DFT (LDA) predicts that In2Al3As5 (R3m) has a mean electron mass of 0.05 electron masses.
DFT (PBEsol) predicts that O-site F (site 1 of 3) in orthorhombic Ir3O8Ru (Cmmm) (x_F = 6.25%) has a lattice constant a of 6.392 Å, a lattice constant b of 6.330 Å, a lattice constant c of 6.311 Å, a mean distance from the doped site to its 3 nearest neighbours of 2.079 Å and a change in volume per atom of 1.072 %.
DFT (PBEsol) gives the (110) surface plane of cubic diamond (carbon) (d_slab = 16.4 Å, hydrogen termination) a calculated band gap of 2.0 eV. In the lab, bulk C (diamond, Fd-3m) shows a band gap of 5.5 eV (bulk).
DFT (PBEsol) gives trigonal AsIn3PSb (11-20) (P3m1) (6.5 Å thick film) an electron affinity of 4.6 eV.
DFT (LDA) gives a 2D sheet of triclinic Al2Br8InTl (P-1) (N = 2 layers) a mean electron mass of 0.58 electron masses.
EAM (force field) gives orthorhombic Ti (titanium) (Cmcm) a volume of 18 Å³ per atom. Measurements on Ti (P63/mmc) find a volume of 17.66 Å³/atom (diffraction).
DFT (PBEsol) predicts that orthorhombic FeMnNi5Pd (Amm2) has a density of states within about 0.4 eV of the Fermi level of 0.822 states/eV per atom, a spin polarisation near the Fermi level of -29.00 % and a largest spin moment on one atom of 3.371 μB.
MACE-MPA-0 (machine-learned potential) predicts that cubic BaCaO6Ta2 (Fm-3m) has an energy of formation of -2.9 eV per atom.
DFT (PBE) gives Sn-site Sb in monoclinic HfS2Se2Sn (C2) (sublattice concentration 1/5) a lattice constant a of 8.702 Å, a lattice constant b of 10.53 Å, a lattice constant c of 6.084 Å, a mean distance from the doped site to its 4 nearest neighbours of 2.570 Å and a change in volume per atom of 0.979 %.
rigid-ion Morse (force field) gives orthorhombic ordered Ge0.25Si0.75O2 (Pmmm) a volume of 9 Å³ per atom.
DFT (PBE) predicts that tetragonal CoNi2Si6 (100) (I4/mmm) (7.6 Å thick film) has a surface energy of 1.3 J/m².
DFT (PBE) predicts that a (111) surface slab of Mo (molybdenum) (approximately 10 Å thick, with W on the outermost Mo sites) has a work function of 4.2 eV.
hybrid DFT (HSE06) predicts that a neutral S-on-Se antisite (next to 1 Hf and 2 Zr) in a sheet of Hf2S3Se3Zr (27 atoms/cell) has an ionization potential of 6.3 eV.
hybrid DFT (HSE06) predicts that rhombohedral AgCu3O2 (0001) (R-3m) (12.3 Å thick film) has an electron affinity of 4.1 eV.
MS2 predicts that Al-site Ge in CsCl-type AlNi (sublattice concentration 1/16) (remark: doubtful: it includes the strain energy of another functional's geometry) has a substitution energy of 0.8 eV.
DFT (PBEsol) predicts that a neutral vacant O site in rhombohedral MnO (manganese(II) oxide) (R-3m) (O-rich environment, 28 atoms per supercell) has a defect formation energy of 4.1 eV.
DFT (PBEsol) predicts that hexagonal MgPtScSi (P6_3mc) (remark: without LO-TO splitting) has a top optical phonon of 343 cm⁻¹.
DFT (PBE) predicts that zinc-blende Sn0.5Ge0.5 (110) (d_slab = 6.6 Å, hydrogen termination) has an ionization potential of 4.7 eV.
DFT (PBE) predicts that a neutral Sc-on-Ti antisite in rhombohedral H4ScTi (R-3m) (24 atoms/cell) has a density of states within about 0.4 eV of the Fermi level of 0.281 states/eV per atom.
DFT (PBE) gives Mg2H4MoWO10 (P1) a mean distance from W to its 4 nearest neighbours of 1.799 Å.
revPBE gives orthorhombic CaO4Ti2 (Cmcm) a density of states within about 0.4 eV of the Fermi level of 0.427 states/eV per atom.
DFT (PBEsol) gives monoclinic GeSiTi (001) (C2/c) (10.8 Å thick film) a surface energy of 1.9 J/m².
DFT (PBEsol) gives trigonal LaYO3 (lanthanum yttrium oxide) (P-3m1) an energy of formation of -3.5 eV per atom.
DFT (PBE) gives a neutral vacant Se site in hexagonal SSeW (P-6m2) (supercell size: 24 atoms, reference: pure elements) (remark: doubtful: it includes the strain energy of another functional's geometry) a defect formation energy of 2.4 eV.